Calculated properties

Hf2TiNbN4 (Cmmm), +1% biaxial strain in the (001) plane, other dimensions held by DFT (LDA) -> near-Fermi-level density of states (DOS, window half-width ≈ 0.2 eV) 0.410 states/eV per atom
AlAs4B4N (R3m) by GFN1-xTB (tight binding) (remark: without LO-TO splitting) -> highest Γ-point phonon frequency 828 cm^-1
Hf2O8TiZr (P-42m), -1% uniaxial strain along [110] by DFT-PBE -> computed minimum vertical band gap 3.396 eV
Sn2Ge2SSe3, sheet, +0.5% biaxial strain in its plane by HSEsol (remark: doubtful) -> ionisation energy 4.56 eV
Se4Te4TiZr3 (P3m1) by PBE+D3(BJ) -> near-Fermi-level density of states (DOS, window half-width ≈ 0.4 eV) 0.321 states/eV per atom
BGa2Pt3Ti3 (Amm2) by DFT-PBEsol (remark: doubtful) -> lattice constant b 11.44 Å
CdI2-type IrTe2 by r2SCAN+D3(BJ) -> near-Fermi-level density of states (DOS, window half-width ≈ 0.2 eV) 0.547 states/eV per atom, ⟨vF⟩ 5.993 10⁵ m/s
10H-SiC (P3m1) by DFT-PBEsol -> static dielectric constant 10.6 [experimental value: SiC (hexagonal (α), P63mc): static permittivity 10]
HgCr2S4 (Fd-3m), +1% uniaxial strain along [001] by DFT-PBEsol -> ρ 5.458 g/cc, nearest-neighbor distance averaged over all atoms 2.400 Å, shortest center-to-vertex distance in the Hg coordination polyhedron 2.500 Å, maximum first-shell Hg–neighbour separation r_max 2.500 Å, mean ε_trans -0.388 % [experimental value: unstrained HgCr2S4 (spinel, Fd-3m): density 5.32 g/cm³]
Cl3Ni3P3Te (R3), +1.6% uniaxial strain along [0001] by DFT-r2SCAN -> near-Fermi-level density of states (DOS, window half-width ≈ 0.2 eV) 0.613 states/eV per atom
CoW15 (Pm-3m) by PET-OMat-S (machine-learned potential) -> bulk elastic modulus 281 GPa
InO6Sr2Ta (C2/m) by DFT-r2SCAN -> computed minimum vertical band gap 4.372 eV [experimental value: InO6Sr2Ta (P21/c): band gap 3.84 eV (powder, diffuse reflectance)]